Calculated properties

Sc2InGa3N6 (space group Pm), +0.75% biaxial strain in the (010) plane / DFT-PBEsol (remark: doubtful) / hole mass (harmonic mean over directions): 0.528 m_e
intermetallic CuIn4 (space group I4/mmm, No. 139) / DFT (r2SCAN) (remark: doubtful: it includes the strain energy of another functional's geometry) / formation energy: 0.07 eV per atom
AgInCr2O8 (space group I-4), +1.6% biaxial strain in the (001) plane / PET-OMAD-S (machine-learned potential) / volume: 11.4 Å³ per atom
cesium chromium oxide (Cs4Cr2O5) (space group C2/c, No. 15) / PBE+U / volume: 23.9 Å³ per atom
potassium molybdenum chloride (K3Mo2Cl9) (space group P6_3/mmc, No. 194), +3.6% (0001) biaxial strain, out-of-plane dimension fixed / DFT-PBE / calculated band gap: 0.96 eV
hafnium zirconium sulfide (Hf2ZrS6), 2D sheet, both in-plane lattice constants changed by +2% / HSE06@PBE / ionization energy: 7.02 eV
ordered Hf0.2Zr0.8N (space group R-3m, No. 166), biaxially strained by -2% in the (0001) plane / DFT (LDA) / density of states within about 0.2 eV of the Fermi level: 0.338 states/eV per atom
ordered Cd0.2Hg0.8Se (space group Imm2, No. 44) / Stillinger-Weber (force field) (remark: without LO-TO splitting) / highest zone-center phonon: 239 cm⁻¹
Ru2CoNi (space group P2/m), on the lattice of Fe2CoNi / DFT-PBE / density of states within about 0.2 eV of the Fermi level: 1.099 states/eV per atom / mean Fermi velocity: 3.915 10⁵ m/s / spin polarisation near the Fermi level: -7.17 % / largest spin moment on one atom: 0.779 μB
CsRbPtCl6 (space group F-43m), at 1.5 GPa / DFT-PBE / volume: 28.0 Å³ per atom
ordered In0.5Ga2.5AsN4 (space group P-42m, No. 111) / DFT (LDA) / density of states within about 0.4 eV of the Fermi level: 0.148 states/eV per atom
wurtzite BN / DFT (LDA) / calculated smallest direct gap: 8.271 eV; vs expt.: BN (hexagonal (layered), P63/mmc): smallest direct gap 6.42 eV (film, 300 K, photocurrent excitation spectroscopy)
hafnium zirconium niobium sulfide (HfZrNbS6) (space group P3m1, No. 156) / vdW-DF2 / density of states within about 0.2 eV of the Fermi level: 0.293 states/eV per atom
intermetallic GaSn3 (space group Fm-3m, No. 225) / DFT (LDA) / formation energy: 0.07 eV per atom
rutile GeO2 (space group P42/mnm), +2.25% biaxial strain in the (001) plane, other dimensions held / DFT-PBE (remark: doubtful) / mean electronic relative permittivity: 4.819 / long-wavelength refractive index (mean over directions): 2.195; vs expt.: unstrained GeO2 (P42/mnm): electronic permittivity 4.4 (along c); unstrained GeO2 (tetragonal, rutile, P42/mnm): refractive index 2.05
corundum-type Rh2O3, biaxially strained by +0.75% in the (10-10) plane / DFT-PBE / calculated smallest direct gap: 0.800 eV; vs expt.: unstrained Rh2O3 (III, Pbca): band gap 1.2 eV